Formula & Space group & System & Functional & Remark & Result & lab value \\
\hline
B2 TiRu & - & +3% (110) biaxial strain & PBE & - & lowest optical phonon at the zone centre (negative if imaginary) 185.6 cm⁻¹ & - \\
Al2 N1 P1 & P3m1 & - & PET-OMAD-S (machine-learned potential) & - & bulk modulus 111 GPa & - \\
Ge1 Mg1 Sc1 & P63/mmc & - & PBEsol & without LO-TO splitting & top optical phonon 326 cm-1 & - \\
C1 Si1 W1 & I4mm & - & PBEsol & - & density of states within about 0.2 eV of the Fermi level 0.429 states/eV per atom; mean Fermi velocity 5.229 10⁵ m/s; Drude plasma energy (mean over directions) 5.581 eV; Drude plasma energy (in the basal plane) 5.400 eV; Drude plasma energy (along c) 5.928 eV; resistivity times mean free path, ρλ (mean over directions) 9.710 10⁻¹⁶ Ω m² & - \\
L11 PtCu & R-3m & +3% strain applied along the [0001] axis & EAM (force field) & - & lowest optical phonon at the zone centre (negative if imaginary) 82.51 cm⁻¹ & - \\
ordered Sn0.5Si0.5O2 & I-4 & - & PET-OMAD-S (machine-learned potential) & - & bulk modulus 20 GPa & - \\
zinc-blende GaAs & F-43m & +3% biaxial strain in the (001) plane & GFN1-xTB (tight binding) & - & energy relative to the unstrained cell 10.30 meV/atom; mean in-plane stress, positive in tension 2.197 GPa & - \\
Zr2CN & R3m & - & PBE & - & energy of formation -0.95 eV/atom & - \\
rock-salt MgO & - & - & PBE+D3 & - & hole mass (harmonic mean over directions) 0.871 m_e & - \\
α-Hf & - & - & PBEsol & - & volume 21.5 Å³/atom & volume 22.38 Å³/atom (diffraction) \\
Al2 C1 N1 Zr4 & P-3m1 & - & PET-MAD-S 1.6 (machine-learned potential) & without LO-TO splitting & top optical phonon 585 cm-1 & - \\
Pd1 Pt3 & Pm-3m & - & EAM (force field) & - & volume 14.9 Å³/atom & - \\
zinc-blende ZnS & F-43m & +3% (001) biaxial strain & PBEsol & - & volume 19.6 Å³/atom & unstrained ZnS (F-43m): volume 19.78 Å³/atom (diffraction) \\
hexagonal La2O3 & P-3m1 & - & PET-OMAD-S (machine-learned potential) & doubtful: it relaxed to a cell whose proportions differ from the given one's by over 8% & bulk modulus 149 GPa & bulk modulus 113 GPa (powder, high-pressure equation of state) \\
cristobalite-type BPO4 & I-4 & -1.5% (100) biaxial strain & HSE06@PBE & - & computed smallest direct gap 9.818 eV & - \\
IrO2 & P42/mnm & - & PBE & - & density of states within about 0.2 eV of the Fermi level 0.473 states/eV per atom & - \\
C3 Hf2 Ti1 & P-3m1 & cell parameters taken from Ta2TiC3 & PBEsol & - & density of states within about 0.2 eV of the Fermi level 0.141 states/eV per atom; Drude plasma energy (mean over directions) 3.585 eV; Drude plasma energy (in the basal plane) 3.518 eV; Drude plasma energy (along c) 3.715 eV; resistivity times mean free path, ρλ (mean over directions) 26.27 10⁻¹⁶ Ω m²; resistivity times mean free path, ρλ (in the basal plane) 27.76 10⁻¹⁶ Ω m² & - \\
B2 AuY & Pm-3m & - & PET-OMAD-S (machine-learned potential) & - & volume 22.3 Å³/atom & volume 22.54 Å³/atom (diffraction) \\
B3 Ga1 P4 & P-43m & - & PBEsol & - & mean lattice thermal conductivity at 300 K 91.91 W/(m K); mean lattice thermal conductivity at 300 K with a single isotope of each element 100.4 W/(m K) & - \\
rock-salt HfC & Fm-3m & shear strain of +3% between the [001] and [110] directions & PBEsol & - & density of states within about 0.2 eV of the Fermi level 0.146 states/eV per atom; Drude plasma energy (mean over directions) 3.604 eV; resistivity times mean free path, ρλ (mean over directions) 26.77 10⁻¹⁶ Ω m²; energy relative to the unstrained cell 5.986 meV/atom; shear stress 5.215 GPa & - \\
Al1 B1 P2 & P3m1 & +0.5% (11-20) biaxial strain & PBEsol & - & strain normal to the (11-20) plane -0.226 % & - \\
B2 RuAl & Pm-3m & - & r²SCAN & without LO-TO splitting & top optical phonon 323 cm-1 & - \\
N3 Ta2 W1 & P-62m & - & PBEsol & - & volume 11.1 Å³/atom & - \\
AlB2-type HfB2 & P6/mmm & at 5 GPa & r²SCAN & - & computed band gap 0.00 eV & HfB2 (P6/mmm) at ambient pressure: band gap 0 eV (a metal, no gap) \\
D03 Cu3Al & - & - & vdW-DF-C09 & - & computed band gap 0.00 eV & - \\
zinc-blende GaP & F-43m & - & PBE0 & - & computed band gap 2.98 eV & band gap 2.3 eV (p-type) \\
tiemannite (HgSe) & - & - & PBEsol & - & bulk modulus 52 GPa & bulk modulus 50 GPa (zincblende) \\
O8 Pb1 Sn3 & Immm & - & PBEsol & - & bulk modulus 175 GPa & - \\
Al1 N3 Sc1 Y1 & P3m1 & -3% biaxial (0001) strain at constant perpendicular cell length & SevenNet-l3i5 (machine-learned potential) & - & energy relative to the unstrained cell 29.54 meV/atom; mean in-plane stress, positive in tension -14.51 GPa & - \\
Pd & Fm-3m & at 6 GPa & r²SCAN & - & electron-phonon coupling constant λ 0.368; electrons' mean free path at 300 K 8.514 nm & - \\
Al3 Cu2 & P-3m1 & -2% (0001) biaxial strain & PBE & - & density of states within about 0.2 eV of the Fermi level 0.235 states/eV per atom & - \\
cubic perovskite KTaO3 & - & -0.75% (001) biaxial strain & GW (G0W0 from PBE) & - & computed smallest direct gap 3.987 eV & unstrained KTaO3 (Pm-3m): smallest direct gap 4.15 eV (295 K, spectroscopic ellipsometry) \\